{"compound": "Ag2PbO2", "space_group": "C2/c", "expt.": "volume 17.34 Å³/atom (diffraction)", "method": "SevenNet-l3i5 (machine-learned potential)", "volume [Å³/atom]": 19}
{"compound": "FeCoAl2", "space_group": "Fm-3m", "method": "MACE-MPA-0 (machine-learned potential)", "volume [Å³/atom]": 12}
{"compound": "rhombohedral barium titanate", "system": "(10-10)-plane biaxial strain: -0.8%", "expt.": "unstrained BaTiO3 (R3m): volume 12.84 Å³/atom (diffraction)", "method": "PBE", "volume [Å³/atom]": 13}
{"compound": "Ti", "space_group": "P6/mmm", "expt.": "Ti (P63/mmc): volume 17.66 Å³/atom (diffraction)", "method": "GFN1-xTB (tight binding)", "volume [Å³/atom]": 18}
{"compound": "NiCu2", "space_group": "Fm-3m", "method": "PET-OMat-S (machine-learned potential)", "volume [Å³/atom]": 14}
{"compound": "TaW3", "space_group": "Cmmm", "method": "PBE", "volume [Å³/atom]": 17}
{"compound": "ordered Hf0.5Ti0.5GeSi", "space_group": "F222", "method": "PBEsol", "volume [Å³/atom]": 16}
{"compound": "ordered Si0.1Ge0.9", "space_group": "Imm2", "method": "GFN1-xTB (tight binding)", "volume [Å³/atom]": 24}
{"compound": "B2 CoFe", "expt.": "volume 11.66 Å³/atom (diffraction)", "method": "SevenNet-l3i5 (machine-learned potential)", "volume [Å³/atom]": 11}
{"compound": "Os6Al2C", "space_group": "P4/mmm", "method": "MACE-MPA-0 (machine-learned potential)", "volume [Å³/atom]": 14}
{"compound": "ordered Ga0.5Al0.5P", "space_group": "P3m1", "method": "PET-OMat-S (machine-learned potential)", "volume [Å³/atom]": 21}
{"compound": "PbSiC2", "space_group": "P3m1", "system": "(0001)-plane biaxial strain: -3%", "method": "PET-OMat-S (machine-learned potential)", "volume [Å³/atom]": 14}
{"compound": "NaLiNb2O4", "space_group": "P-3m1", "method": "PET-MAD-S 1.6 (machine-learned potential)", "volume [Å³/atom]": 10}
{"compound": "MgAl2SnO6", "space_group": "P-3m1", "system": "-1% biaxial strain in the (0001) plane", "method": "vdW-DF2", "volume [Å³/atom]": 12}
{"compound": "Al2Zr2O7", "space_group": "C2/m", "system": "at 4 GPa", "method": "PET-OMat-S+D3(BJ) (machine-learned potential)", "volume [Å³/atom]": 12}
{"compound": "cadmium antimonide (CdSb)", "space_group": "Pbca", "system": "(001)-plane biaxial strain: +0.5%", "expt.": "unstrained CdSb (Pbca): volume 28.46 Å³/atom (diffraction)", "method": "vdW-DF-C09", "volume [Å³/atom]": 29}
{"compound": "Nb3WO8", "space_group": "Cmmm", "system": "-1% biaxial strain in the (010) plane", "method": "r2SCAN", "volume [Å³/atom]": 11}
{"compound": "Bi3SbSe3Te3", "space_group": "Cm", "system": "(001)-plane biaxial strain: +2%", "method": "PBEsol", "volume [Å³/atom]": 31}
{"compound": "hcp Hf", "space_group": "P63/mmc", "expt.": "volume 22.38 Å³/atom (diffraction)", "method": "PBEsol", "volume [Å³/atom]": 22}
{"compound": "GaHfAs2F", "space_group": "P-6m2", "method": "PET-MAD-S 1.6 (machine-learned potential)", "volume [Å³/atom]": 20}
{"compound": "Ge5C3", "space_group": "Cm", "system": "(001)-plane biaxial strain: +1.5%", "method": "PBEsol", "volume [Å³/atom]": 15}
{"compound": "ordered Sn0.5Ge0.5SSe", "space_group": "P2/m", "method": "rev-vdW-DF2", "volume [Å³/atom]": 24}
{"compound": "CdMnO2", "space_group": "R-3m", "method": "SevenNet-l3i5 (machine-learned potential)", "volume [Å³/atom]": 13}
{"compound": "FePtNi2", "space_group": "C2/m", "method": "LAK", "volume [Å³/atom]": 13}